{"compound": "Ti₃Co₃Ge₂Si", "space_group": "P6̄, #174", "method": "SevenNet-0 (machine-learned potential)", "mean atomic volume [Å^3/atom]": 13.6}
{"compound": "Ba₂ZrTiO₆", "space_group": "Amm2, #38", "system": "[100] axis strained uniaxially by +0.5%", "method": "rigid-ion Morse (force field)", "remark": "doubtful", "mean atomic volume [Å^3/atom]": 13.9}
{"compound": "Co₃InSnS₂", "space_group": "R3̄m, #166", "system": "(112̄0) biaxial strain, ε = +1.5%", "method": "GGA-PBE", "mean atomic volume [Å^3/atom]": 16.2}
{"compound": "TaAg", "space_group": "Cmmm", "method": "GGA-PBE", "mean atomic volume [Å^3/atom]": 17.8}
{"compound": "SiC", "space_group": "Amm2, #38", "system": "(001) biaxial strain, ε = +3%", "method": "Tersoff (force field)", "mean atomic volume [Å^3/atom]": 11.2, "experimental value": "unstrained SiC (51-layer polytype, R3m): volume 10.34 Å³/atom (diffraction)"}
{"compound": "zinc-blende ZnSe", "space_group": "F-43m", "system": "+3% biaxial strain in the (001) plane", "method": "GGA-PBE", "mean atomic volume [Å^3/atom]": 24.5, "experimental value": "unstrained ZnSe (F-43m): volume 22.76 Å³/atom (diffraction)"}
{"compound": "InGa₂As₃", "space_group": "P3m1, #156", "method": "GGA-PBEsol", "mean atomic volume [Å^3/atom]": 24.5}
{"compound": "HfTaNb₂C₄", "space_group": "Cmmm, #65", "system": "at 3 GPa", "method": "GGA-PBE", "mean atomic volume [Å^3/atom]": 11.4}